| Crystal | Space group | System | Functional | Remark | Result | experiment |
|---|---|---|---|---|---|---|
| ordered MgBr₀.₅Cl₁.₅ | No. 12 | sheet, 2L | PBEsol+D3 | - | E_vac − E_VBM 7.8 eV | - |
| AlPdHf | No. 216 | Ag atom occupying a Pd lattice site (Ag_Pd), dopant: Ag, 6.25% | DFT (PBEsol) | doubtful | electronic DOS in a window of about ±0.4 eV centered on the Fermi energy 1.080 states/eV per atom | - |
| ordered SnS₀.₄Se₀.₆ (112̄0) surface | No. 166 | slab thickness = 8.4 Å | PW91 | - | E_vac − E_CBM 3.8 eV | - |
| ordered Hf₀.₅Zr₀.₅Br₃.₅Cl₀.₅ | No. 1 | - | PBE+D3(BJ) | doubtful | m_e* 4.83 m_e | - |
| lautite (CuAsS) | - | (001) surface plane, slab thickness = 8.1 Å | DFT (PBE) | - | computed VBM–CBM gap 0.0 eV | - |
| ordered Zr₀.₅Ti₀.₅Re₂ | No. 186 | - | r2SCAN meta-GGA | - | electronic DOS in a window of about ±0.4 eV centered on the Fermi energy 0.954 states/eV per atom; energy relative to the composition-weighted average of ZrRe₂ and TiRe₂ in their P63/mmc forms 5.033 meV/atom | - |
| tin antimonide (SnSb) | No. 123 | (110) surface plane, slab thickness = 8.7 Å | DFT (PBEsol) | doubtful | electronic DOS in a window of about ±0.2 eV centered on the Fermi energy 0.594 states/eV per atom | - |
| LiAu2 | P-3m1 | neutral Li vacancy, under +1.2% of biaxial strain in the (0001) plane ({111} on the underlying cubic axes), 27-atom cell, Li-rich | PET-OMAD-S (machine-learned potential) | - | energy of formation 1.2 eV | - |
| zinc silicon nitride (ZnSiN₂) | No. 160 | neutral Zn-site vacancy (V_Zn), 28-atom simulation cell, with respect to the elemental phases | PET-OMat-S (machine-learned potential) | - | energy of formation 3.4 eV | - |
| ordered Ga₀.₅Al₀.₅Sb₀.₅As₀.₅ | No. 6 | - | PET-MAD-S 1.6 (machine-learned potential) | - | energy relative to the composition-weighted average of GaAlSb₂ and GaAlAs₂ in their R3m forms 31.50 meV/atom | - |
| Si3Ge2C | Pm | - | DFT (PBE) | - | formation enthalpy 0.3 eV atom⁻¹ | - |
| SnHfS₂Se₂ | No. 6 | sheet, 1 monolayer | HSE06 hybrid DFT | doubtful | E_vac − E_VBM 6.2 eV | - |
| marcasite-type ruthenium diarsenide | - | - | PET-MAD-S 1.6 (machine-learned potential) | - | volume 17 Å^3/atom | volume = 16.61 Å³/atom (diffraction) |
| ordered Al₀.₂₅In₀.₇₅P₀.₅Sb₀.₅ | No. 8 | - | PET-MAD-S 1.6 (machine-learned potential) | - | incompressibility 54 GPa | - |
| MnNiCl2Br2 | C2/m | sheet, 2 layers | rVV10 | - | mean nearest-neighbor separation 2.518 Å; thickness excluding van der Waals radii 9.233 Å; mean layer spacing 6.076 Å | - |
| rock-salt YN | Fm-3m | (001) surface, 12.3 Å film | WC | doubtful: it includes the strain energy of another functional's geometry | γ_surf 1.2 J m-2 | - |